{"formula": "Ag", "sg": "R-3m", "case": "(0001) surface, 21.8 Å film", "xc": "SCC-DFTB (tight binding)", "calculated VBM–CBM gap [eV]": 0.00, "experiment": "bulk Ag (Fm-3m): band gap 0 eV (a metal, no gap)"}